First-principles data

crystal & space group & case & experiment & method & remark & result \\
\hline
Y4Mn9O17 & P1 & - & - & DFT (r2SCAN) & - & largest spin moment on one atom 4.480 μB \\
Hf6Mn16GeSi6 & R3m & - & - & DFT (PBE) & - & energy of formation -0.45 eV/atom \\
ordered PbS0.75Se0.25 & Cmmm & biaxially strained by -1.5% in the (001) plane & - & DFT (LDA) & - & volume 24.7 Å³/atom \\
MoSSe & - & sheet & - & HSEsol & - & calculated band gap 2.26 eV \\
In6P5As & P3m1 & - & - & DFT (PBEsol) & - & volume 25.8 Å³/atom \\
KLiO & F-43m & - & - & PW91 & - & energy of formation -1.11 eV/atom \\
InAgF2Cl2 & P4mm & - & - & PBE+D3(BJ) & - & density of states within about 0.2 eV of the Fermi level 0.187 states/eV per atom \\
GaBNP & P3m1 & - & - & PET-OMat-S (machine-learned potential) & - & bulk modulus 148 GPa \\
ordered WSe0.5Te1.5 & P3m1 & biaxially strained by -2.4% in the (0001) plane & - & SevenNet-l3i5+D3(BJ) (machine-learned potential) & - & volume 22.6 Å³/atom \\
ordered Sn0.25Si0.75O2 & P2/m & +1.6% biaxial (001) strain at constant perpendicular cell length & - & rigid-ion Morse (force field) & - & energy relative to the unstrained cell 9.046 meV/atom; mean in-plane stress, positive in tension 9.474 GPa \\
CuPt-ordered In0.5Al0.5P & R3m & - & - & DFT (PBEsol) & - & mean electron mass 0.32 m_e \\
Pb2Pd3Ge & R-3m & - & - & DFT (PBEsol) & doubtful: it includes the strain energy of another functional's geometry & energy of formation -0.25 eV/atom \\
cubic SrHfO3 & Pm-3m & - & - & DFT (PBEsol) & doubtful: it includes the strain energy of another functional's geometry & energy relative to the I4/mcm structure 21.60 meV/atom \\
TaNb2VO10 & P4mm & - & - & DFT (PBE) & doubtful: it includes the strain energy of another functional's geometry & energy of formation -2.45 eV/atom \\
Zr2CSi & R-3m & under 2 GPa & - & LAK & - & density of states within about 0.2 eV of the Fermi level 0.323 states/eV per atom \\
BiGaO3 & C2/m & +1.6% strain applied along the [001] axis & - & PBE+D4 & - & volume 13.7 Å³/atom \\
Sc4Co7Ge6 & Im-3m & uniaxially strained by +1.6% along [111], zero transverse strain & - & DFT (LDA) & - & density of states within about 0.4 eV of the Fermi level 0.602 states/eV per atom; energy relative to the unstrained cell 3.327 meV/atom; uniaxial stress, positive in tension 4.898 GPa \\
ordered Hf0.5Zr0.5O2 & P21/m & - & - & DFT (PBE) & - & shortest distance from O to its first shell of neighbours 2.063 Å; longest distance from O to its first shell of neighbours 2.081 Å \\
alpha-Si3N4 & - & -1% strain applied along the [11-20] axis & unstrained Si3N4 (P31c): volume 10.49 Å³/atom (diffraction) & GFN1-xTB (tight binding) & - & volume 11.4 Å³/atom \\
MgS2 & R-3m & - & - & HSE06@PBE & - & calculated band gap 2.08 eV \\
ZrWC2 & Pmm2 & -3% strain applied along the [001] axis & - & DFT (PBE) & - & volume 11.7 Å³/atom \\
ordered Cd0.5Zn0.5S & P3m1 & P3m1 ordered phase, 12% dissimilar pairs & - & PET-MAD-S 1.6 (machine-learned potential) & - & energy relative to the P3m1 order with 25% unlike pairs 0.585 meV/atom \\
ordered Ga0.5In0.25Al0.25P & P3m1 & - & - & DFT (PBEsol) & - & density 3.918 g/cm³; mean distance to the nearest neighbour 2.382 Å; lattice constant a 3.915 Å; lattice constant c 12.93 Å; mean distance from the P site to its 4 nearest neighbours 2.408 Å \\
AgLiO & P63/mmc & on the lattice of NaLiO & - & DFT (PBE) & - & mean distance to the nearest neighbour 2.139 Å; mean distance from the Ag site to its 12 nearest neighbours 2.566 Å \\